At the r²SCAN level, orthorhombic La3Pt4Al4 in Immm, orthorhombic shows a ΔEf of -1.2 eV/atom.

According to r²SCAN+rVV10, KSr2ScCl8 in P2/m has a ΔEf of -2.6 eV/atom.

At the r²SCAN level, Y2MgGeC in P4/mmm shows a ΔEf of -0.6 eV/atom.

According to r²SCAN, monoclinic Cu2V2O7 in C2/c, monoclinic has a shear modulus μ of 29.1 GPa, an elastic modulus (E) of 73.5 GPa, a Poisson ratio (ν) of 0.26, a density of 4.26 g/cm^3, an inverse volume compressibility of 17.1 GPa and a Ranganathan–Ostoja-Starzewski anisotropy index of 14. In the lab, Cu2V2O7 (C2/c) shows a density of 3.86 g/cm³ (β (ziesite), measured specific gravity, synthetic) and a bulk modulus of 53.9 GPa (single crystal, single-crystal X-ray diffraction in helium).

According to r²SCAN, orthorhombic CaLu2O4 in Pnma, orthorhombic has a calcium electric field gradient (Vzz) of 1.09 ×10²¹ V/m², an EFG asymmetry parameter η at the Ca site of 0.47, a magnitude of e²qQ/h at the Ca site of 1.07 MHz and a highest pure quadrupole resonance frequency of calcium of 0.225 MHz.

According to r²SCAN, tetragonal Zr2SnSb3 in P-4m2, tetragonal has an average interband ε₂ between 800 and 2500 nm of 20.

According to HSE, K4UTa3O12 in Im-3m has a calculated band gap of 3.4 eV.

According to r²SCAN, rhombohedral Ag7SiF12 in R-3, rhombohedral has a NN Si–F separation of 1.70 Å and a NN Ag–F separation of 2.18 Å.

According to r²SCAN+U, orthorhombic MnP4O12 in Pbcn, orthorhombic has an onset of opposite-spin states below the top of the valence band of 0.04 eV and an E_CBM(opposite spin) − E_CBM of 0.94 eV.

According to r²SCAN+U, orthorhombic LiMg14MnO16 in Pmmm, orthorhombic has a net magnetization of 0.1 μB per atom.

According to r²SCAN, TiCoRhGa in F-43m has an optical dielectric constant (real part, 633 nm) of 17 and a dielectric loss factor ε″ at 633 nm wavelength of 17.

According to r²SCAN, tetragonal LaAg2As2 in I4/mmm, tetragonal has a ⟨q_Bader⟩(La) of 1.64 e, a ⟨q_Bader⟩(Ag) of 0.01 e and a ⟨q_Bader⟩(As) of -0.83 e.